{"formula": "stibnite (antimony trisulfide)", "experiment": "bulk modulus = 26.9 GPa (pressure-volume equation of state)", "xc": "optB86b-vdW", "bulk modulus [GPa]": 31}